Calculated properties

1. MnPa<sub>2</sub>O<sub>6</sub> [#164]: r2SCAN+U magnetic moment 0.00 μB per atom
2. HgAu<sub>2</sub>Se<sub>2</sub> [#92]: r2SCAN+rVV10 formation energy -0.09 eV per atom
3. Cs2TiI2Br4 [I4/mmm]: HSEsol magnetic moment 0.00 μB per atom
4. Cu<sub>2</sub>InGaSe<sub>4</sub> [#82]: HSEsol volume 22.7 Å³ per atom
5. Be<sub>2</sub>P<sub>2</sub>O<sub>7</sub> [#12]: r2SCAN+rVV10 volume 12.6 Å³ per atom
6. CoRe<sub>2</sub>O<sub>8</sub> [#164]: r2SCAN+U (remark: the magnetic order is undecided) magnetic moment 0.27 μB per atom; vs observed: saturation moment per atom 0.1818 μB (powder, 2 K, VSM M-H curve to 9 T)
7. Li<sub>3</sub>FeAl<sub>2</sub>O<sub>6</sub> [#12]: r2SCAN+U (remark: the magnetic order is undecided) magnetic moment 0.00 μB per atom
8. Li<sub>2</sub>CaTa<sub>2</sub>O<sub>7</sub> [#139]: r2SCAN+rVV10 formation energy -3.05 eV per atom
9. BiOCl [R-3m], (0001) surface: r2SCAN+rVV10 surface energy 0.11 J/m²
10. NbVCo<sub>2</sub>Sn<sub>2</sub> [#194]: DFT-r2SCAN bulk modulus 150 GPa
11. MnO [#143]: r2SCAN+U density 4.36 g/cm³; vs observed: MnO (rock salt, Fm-3m): density 5.365 g/cm³ (298 K, X-ray)
12. TlAuSe<sub>2</sub> [#14]: r2SCAN+rVV10 theoretical least direct gap 0.49 eV
13. Heusler Ru2TiSn [Fm-3m]: r2SCANh theoretical least direct gap 0.68 eV, density 10.12 g/cm³
14. La<sub>4</sub>O<sub>5</sub>Se<sub>2</sub> [#12]: r2SCAN+rVV10 volume 19.2 Å³ per atom
15. CuHgSeBr [Pmma]: HSE06+D3 magnetic moment 0.00 μB per atom
16. RbNiO<sub>2</sub> [#59]: r2SCAN+rVV10 bulk modulus 73 GPa
17. Be<sub>2</sub>U<sub>2</sub>TiN<sub>5</sub> [#12]: DFT-r2SCAN largest atomic moment 1.74 μB, magnetisation 0.48 T, size of the spin polarisation at Fermi level 77 %, lead of parallel spins over the best other order 5 meV per magnetic atom
18. NaLaHf<sub>2</sub>O<sub>6</sub> [#146]: r2SCAN+rVV10 magnetic moment 0.00 μB per atom
19. FeRhAs [Pnma]: DFT-r2SCAN formation energy -0.19 eV per atom
20. PtAu2I4 [I4/m]: r2SCAN+D4 formation energy 0.00 eV per atom
21. Ti3MnPt2Si3 [Amm2]: DFT-r2SCAN largest atomic moment 2.65 μB, magnetisation 0.13 T, size of the spin polarisation at Fermi level 17 %, lead of parallel spins over the best other order 11 meV per magnetic atom
22. HfOS [#129]: DFT-r2SCAN volume 13.4 Å³ per atom
23. Bi3O3SF [I4mm]: r2SCAN+rVV10 volume 17.0 Å³ per atom
24. CoB [#198]: DFT-r2SCAN shear modulus 119 GPa, Young's modulus 315 GPa